{"compound": "hambergite (Be2(BO3)(OH))", "method": "r²SCAN0", "computed band gap Eg [eV]": 8.91}
{"compound": "CdMoTeO6", "space_group": "P-421m", "method": "HSE06", "atomic volume [Å^3/atom]": 14.5, "lab value": "volume = 14.07 Å³/atom (293 K, diffraction)"}
{"compound": "diyttrium carbide electride", "system": "lattice parameters and atomic positions from r2SCAN+rVV10", "method": "RPA", "cohesive energy E_coh [eV atom⁻¹]": 5.66}
{"compound": "orthorhombic yttrium trifluoride", "space_group": "Pnma, no. 62", "method": "LDA", "atomic volume [Å^3/atom]": 11.3, "lab value": "volume = 11.96 Å³/atom (diffraction)"}
{"compound": "rhombohedral nickel monosulfide", "method": "r²SCAN0", "formation enthalpy [eV atom⁻¹]": -0.72, "lab value": "formation enthalpy = -82 kJ/mol (millerite, 298.15 K)"}
{"compound": "tetragonal Cs2Hg6S7", "space_group": "P4_2nm, no. 102", "method": "HSE06", "computed band gap Eg [eV]": 1.41, "lab value": "band gap = 1.63 eV (tetragonal)"}
{"compound": "A15 trichromium silicide", "method": "r²SCAN0", "site-resolved spin magnetic moment of Cr [Bohr magnetons]": 3.44}
{"compound": "BaMnF4", "space_group": "Cmc21", "method": "vdW-DF2", "site-resolved spin magnetic moment of Mn [Bohr magnetons]": 4.12, "lab value": "ordered moment = 4.8 μB (for Mn, neutron diffraction)"}
{"compound": "hexagonal Sc2Al", "space_group": "P6_3/mmc, no. 194", "method": "revTPSS", "site-resolved spin magnetic moment of Sc [Bohr magnetons]": 0.00}
{"compound": "CuSiO3·H2O", "space_group": "R-3", "method": "revPBE+D3", "a [Å]": 14.653, "unit-cell parameter c [Å]": 7.802, "lab value": "a = 14.61, c = 7.8 Å (dioptase (phenacite type))"}
{"compound": "B2 rhodium aluminide", "space_group": "Pm-3m, no. 221", "method": "PBEsol", "formation enthalpy [eV atom⁻¹]": -1.09, "lab value": "formation enthalpy = -212.7 kJ/mol (powder, direct synthesis calorimetry)"}
{"compound": "MnP-type nickel monosilicide", "space_group": "Pnma, no. 62", "method": "AM05", "a [Å]": 5.107, "unit-cell edge length b [Å]": 3.342, "unit-cell parameter c [Å]": 5.506, "lab value": "a = 5.15, b = 3.35, c = 5.6 Å (powder, X-ray diffraction, on the paper's own axes)"}
{"compound": "rutile manganese difluoride", "space_group": "P4_2/mnm, no. 136", "method": "r²SCAN+rVV10, with HSE06's ε∞", "static dielectric constant ε0": 7.6}
{"compound": "AlB2-type tantalum diboride", "method": "r2SCAN", "formation enthalpy [eV atom⁻¹]": -0.68, "lab value": "formation enthalpy = -209.2 kJ/mol (hexagonal, 298 K)"}
{"compound": "monoclinic Tl2BiP2S7", "space_group": "C2/c, no. 15", "method": "LDA", "formation enthalpy [eV atom⁻¹]": -0.38}
{"compound": "cubic lithium iodide", "space_group": "Fm-3m, no. 225", "method": "HSE06", "atomic volume [Å^3/atom]": 27.0, "lab value": "volume = 27.00 Å³/atom (diffraction)"}